crystal, symmetry, system, method, remark, result, experiment
B3 AlSb, -, -, DFT (r2SCAN), -, calculated band-gap energy 1.5 eV, "band gap 1.6 eV (zincblende, 0 K)"
zincblende InSb, "F-43m, cubic", +4.5% biaxial strain parallel to (111), vdW-DF3-opt1, -, calculated band-gap energy 0.0 eV, "unstrained InSb (F-43m): band gap 0.17 eV (298 K, direct)"
Zn3MgSe4, "P-43m, cubic", -, DFT (r2SCAN), -, E_f -1.0 eV/atom, -
CuAg2Mo2, "I4mm, tetragonal", +2.4% axial strain along [001] at fixed cross-section, mBEEF, -, DOS within ~0.2 eV of E_F 0.697 states/eV per atom, -
V4Ta2C3, "P3m1, trigonal", -, vdW-DF3-opt1, doubtful: it includes the strain energy of another functional's geometry, E_f -0.5 eV/atom, -
AsPTe3, P2/m, -, DFT (LDA), -, V/N 26 Å3/atom, -
rock-salt PbTe, Fm-3m, +3.6% uniaxial strain along [111], DFT-PBEsol, doubtful, direction-averaged optical dielectric constant 29.82; directionally averaged long-wavelength refractive index 5.461, "unstrained PbTe (Fm-3m): electronic permittivity 33 (300 K), refractive index 5.66 (at 10000 nm, 300 K)"
V2HfC, "Cmmm, orthorhombic", -, DFT-PBEsol, -, bulk modulus K 182 GPa, -
LiNa3Cs2SbAs, "Pm, monoclinic", -, r2SCAN+D3(BJ), -, m_e* 0.17 m0, -
CsAuMnTe2, Cmme, -, DFT-PBEsol, not the ground state, magnetic moment 1.0 μB/atom, -
Ni2PdVGe2, "P4mm, tetragonal", -, DFT (LDA), -, DOS within ~0.2 eV of E_F 0.924 states/eV per atom, -
Pd4Li4Ge, "I4/mmm, tetragonal", -, WC, -, DOS within ~0.2 eV of E_F 0.451 states/eV per atom, -
CuMoVTa, "F-43m, cubic", -, DFT (r2SCAN), -, DOS within ~0.2 eV of E_F 0.561 states/eV per atom; ⟨v_F⟩ 3.188 10⁵ m/s; spin polarization near the Fermi level -47.33 %; maximum local spin moment 1.479 μ_B; direction-averaged Drude plasma frequency 3.312 eV; ρ × λ (directional average) 17.61 10⁻¹⁶ Ω m², -
ZnRh2Sc3, "P4/mmm, tetragonal", -, DFT (r2SCAN), -, calculated band-gap energy 0.0 eV, -
WTiS2Te2, "P-6m2, hexagonal", uniaxial [11-20] strain of -1%, HSEsol, -, maximum local spin moment 0.054 μ_B, -
CoSbS, "Pmn2_1, orthorhombic", in the unit cell of CoAsS, DFT (r2SCAN), -, calculated band-gap energy 0.0 eV, "unstrained CoSbS (Pbca): band gap 0.62 eV (single crystal, 10 K, absorption edge in optical conductivity)"